ordered LiTlS₀.₅Te₁.₅ [#5] was studied in DFT-PBEsol, where its bulk modulus equals 27 GPa.

Ti₃Mo₅ [#115] was studied in DFT-PBEsol, where its bulk modulus equals 210 GPa.

Within DFT-PBEsol, Ti₅NbRh₂ [#115] is found to have a bulk modulus of 171 GPa.

ordered K₀.₅Rb₀.₅GaTe₂ [#97] was studied in SevenNet-0 (machine-learned potential), where its bulk modulus equals 14 GPa.

KTlCu₂Br₄ [#23] was studied in DFT-PBEsol, where its bulk modulus equals 13 GPa.

TlInH₂S₂ [#2] was studied in rVV10, where its bulk modulus equals 13 GPa.

Within PET-OMAD-S (machine-learned potential), GaAl₅N₅P [#146] is found to have a bulk modulus of 161 GPa.

BAl₂N₃ [#36] was studied in DFT-PBEsol, where its bulk modulus equals 247 GPa.

Ba₂FeGa [#160] was studied in MACE-MPA-0 (machine-learned potential), where its bulk modulus equals 16 GPa.

Within DFT-PBEsol, ordered CuInSe₀.₅S₀.₅Te [#5] is found to have a bulk modulus of 59 GPa.

ZrNbAlC [#187] was studied in SevenNet-0 (machine-learned potential), where its bulk modulus equals 140 GPa.

Ti₂Hf₃WC₃ [#156] was studied in DFT-PBEsol, where its bulk modulus equals 161 GPa.

CaMg3La2 [P4/mmm] was studied in MACE-MPA-0 (machine-learned potential), where its bulk modulus equals 32 GPa.

FeGa₂ [#225] was studied in PET-OMat-S (machine-learned potential) (remark: not the ground state), where its bulk modulus equals 58 GPa.

Within DFT-PBEsol, MgScWO₄ [#74] is found to have a bulk modulus of 187 GPa.

ordered In₀.₂₅Ga₀.₇₅N [#8] was studied in DFT-r2SCAN, where its bulk modulus equals 177 GPa.

SrMg₂Zn₂Ga₂ [#166] was studied in PET-OMat-S (machine-learned potential), where its bulk modulus equals 44 GPa.

Within PET-MAD-S 1.6 (machine-learned potential), ordered Hf₀.₇₅Ti₀.₂₅C [#123] is found to have a bulk modulus of 220 GPa.

Within PET-OMat-S (machine-learned potential), CaCuGa₂Si [#44] is found to have a bulk modulus of 69 GPa.

In experiments on MgSe (Fm-3m), the bulk modulus is 62.8 GPa (powder, energy-dispersive X-ray diffraction under pressure). Within DFT-r2SCAN, wurtzite MgSe [P63mc] is found to have a bulk modulus of 50 GPa.

Within DFT-PBEsol, TaTiW₆ [#123] is found to have a bulk modulus of 280 GPa.

Ta5Cr [C2/m] was studied in DFT-HSE06, where its bulk modulus equals 205 GPa.

ZrCuIn2 [P4/mmm] was studied in DFT-HSE06, where its bulk modulus equals 98 GPa.

TiV [#221] was studied in DFT-PBEsol (remark: not the ground state; doubtful), where its bulk modulus equals 148 GPa.